Calculated properties

crystal & space group & system & method & remark & result & experimental value \\
\hline
ordered In$_{0.75}$Ga$_{0.25}$N & Pm, no. 6 & +1.6% uniaxial strain along [010] & GFN1-xTB (tight binding) & - & energy relative to the unstrained cell 1.189 meV/atom; uniaxial stress, positive in tension 1.467 GPa & - \\
Al$_3$Ga$_3$WO$_{12}$ & R3, no. 146 & - & PET-MAD-S 1.6+D3(BJ) (machine-learned potential) & - & bulk modulus 228 GPa & - \\
CrB-type VB & Cmcm & -0.75% biaxial strain in the (001) plane & PET-OMat-S (machine-learned potential) & - & volume 9.0 Å³/atom & unstrained VB (Cmcm): volume = 9.43 Å³/atom (diffraction) \\
ordered Sn$_{0.5}$Ge$_{0.5}$ & R3m, no. 160 & +2% biaxial strain in the (0001) plane & GFN1-xTB (tight binding) & - & volume 29.4 Å³/atom & - \\
CO$_2$ & P6$_2$22, no. 180 & - & HSEsol & - & calculated band gap 8.42 eV & - \\
Pb$_2$SiC & Pmm2, no. 25 & - & PET-MAD-S 1.6 (machine-learned potential) & - & volume 24.4 Å³/atom & - \\
MoWNi & P3m1 & - & EAM (force field) & - & bulk modulus 124 GPa & - \\
ZnSiN$_2$ & R3m, no. 160 & - & SevenNet-0 (machine-learned potential) & - & volume 10.8 Å³/atom & - \\
Li$_3$CrS$_4$ & P-43m, no. 215 & - & DFT (LDA) & - & net magnetic moment 0.12 μB/atom & - \\
AcH$_2$ & Fm-3m, no. 225 & - & DFT-r2SCAN & - & lattice constant a 5.919 Å; density 7.336 g/cm³; mean distance to the nearest neighbour 2.563 Å; shortest distance from Ac to its first shell of neighbours 2.563 Å; longest distance from Ac to its first shell of neighbours 2.563 Å & a = 5.67 Å (CaF2 type, composition AcH2+x, x not established, X-ray diffraction), density = 8.35 g/cm³ (298 K) \\
Heusler VFe$_2$Al & - & +2% biaxial strain in the (110) plane & WC & - & volume 11.6 Å³/atom & - \\
Cu2PBr & P-6m2 & - & rev-vdW-DF2 & - & lattice constant a 3.950 Å; lattice constant c 18.41 Å; density 4.766 g/cm³; mean distance to the nearest neighbour 2.313 Å & - \\
SrFe$_2$HfO$_6$ & Imm2, no. 44 & - & SevenNet-0 (machine-learned potential) & not the ground state; without LO-TO splitting & highest zone-center phonon frequency 670 cm-1 & - \\
PbGe$_3$Se$_4$ & Pm, no. 6 & +1.5% biaxial strain in the (001) plane & r2SCAN+rVV10 & doubtful & mean electron effective mass 0.51 m_e & - \\
Th2Ag & I4/mcm & - & DFT-r2SCAN & - & volume 28.0 Å³/atom & volume = 28.06 Å³/atom (diffraction) \\
NaFeN & P6$_3$mc, no. 186 & +0.5% biaxial strain in the (10-10) plane & PET-OMat-S+D3(BJ) (machine-learned potential) & - & energy relative to the unstrained cell 0.375 meV/atom; mean in-plane stress, positive in tension 0.781 GPa & - \\
Sc$_2$GeHfO$_7$ & Cm, no. 8 & +2% biaxial strain in the (001) plane, other dimensions held & DFT-r2SCAN & - & mean distance to the nearest neighbour 1.894 Å; shortest distance from Ge to its first shell of neighbours 1.737 Å; longest distance from Ge to its first shell of neighbours 1.810 Å & - \\
TaSi$_3$C$_4$ & P3m1, no. 156 & - & DFT-r2SCAN & - & volume 11.3 Å³/atom & - \\
Zr$_2$CN & P-3m1, no. 164 & - & DFT-PBEsol & - & lattice constant a 3.266 Å; lattice constant c 15.97 Å; density 7.039 g/cm³; mean distance to the nearest neighbour 2.288 Å & - \\
IrCo$_2$Pt & C2/m, no. 12 & -1% biaxial strain in the (001) plane & DFT-PBE & - & calculated band gap 0.00 eV & - \\
KH2PO3Te & Cm & - & DFT-PBEsol & - & static dielectric constant 7.3 & - \\
WReS$_2$Se$_2$ & P-6m2, no. 187 & - & rSCAN & - & density of states within about 0.2 eV of the Fermi level 0.370 states/eV per atom & - \\
MgMnGe & P4/nmm, no. 129 & -2.25% uniaxial strain along [001], other dimensions held & DFT-PBE & - & mean distance to the nearest neighbour 2.560 Å; shortest distance from Mn to its first shell of neighbours 2.475 Å; longest distance from Mn to its first shell of neighbours 2.860 Å & - \\
Sr$_2$InSbO$_6$ & P4/mmm, no. 123 & - & PBE+D3(BJ) & - & volume 14.2 Å³/atom & - \\